{"compound": "KAgO2", "space_group": "Cmcm", "method": "HSE06 hybrid DFT", "net magnetic moment [μB per atom]": 0.0}
{"compound": "LiGaTe2", "space_group": "#112", "method": "r2SCAN+D4", "net magnetic moment [μB per atom]": 0.0}
{"compound": "CuBrCl8", "space_group": "#2", "method": "DFT (PBE)", "net magnetic moment [μB per atom]": 0.0}
{"compound": "BaGdThAs3", "space_group": "#156", "method": "r2SCAN+rVV10", "net magnetic moment [μB per atom]": 0.0}
{"compound": "CsNb4O6", "space_group": "P4/mmm", "method": "r2SCAN meta-GGA", "net magnetic moment [μB per atom]": 0.0}
{"compound": "TiBe2Si2", "space_group": "P-3m1", "method": "r2SCAN meta-GGA", "net magnetic moment [μB per atom]": 0.0}
{"compound": "BaMoO2F", "space_group": "#123", "method": "DFT (PBE)", "net magnetic moment [μB per atom]": 0.0}
{"compound": "CsTaF6", "space_group": "#166", "method": "DFT (PBE)", "net magnetic moment [μB per atom]": 0.0}
{"compound": "NdZnPO", "space_group": "#166", "observed": "saturation moment per atom = 0.42 μB (trigonal rhombohedral bilayer triangular lattice, single crystal, in a saturating field, magnetization)", "method": "DFT (PBE)", "remark": "4f moments left out", "net magnetic moment [μB per atom]": 0.0}
{"compound": "Mg2CdP2", "space_group": "#164", "method": "r2SCAN+rVV10", "net magnetic moment [μB per atom]": 0.0}
{"compound": "Cs4TlMnS4", "space_group": "#23", "method": "DFT (PBE)", "net magnetic moment [μB per atom]": 0.4}
{"compound": "Cs2InBSe6", "space_group": "P1", "method": "r2SCAN+rVV10", "net magnetic moment [μB per atom]": 0.0}
{"compound": "Cs2YInCl6", "space_group": "#225", "method": "r2SCAN+rVV10", "net magnetic moment [μB per atom]": 0.0}
{"compound": "NaSnS2", "space_group": "R-3m", "method": "r2SCAN meta-GGA", "net magnetic moment [μB per atom]": 0.0}
{"compound": "rokühnite (FeCl2·2H2O)", "observed": "saturation moment per atom = 0.4722 μB (in a saturating field, 4 K, static-field magnetization)", "method": "r2SCAN+U+rVV10", "net magnetic moment [μB per atom]": 0.0}
{"compound": "Na3Mg3As2P", "space_group": "#129", "method": "r2SCAN meta-GGA", "net magnetic moment [μB per atom]": 0.0}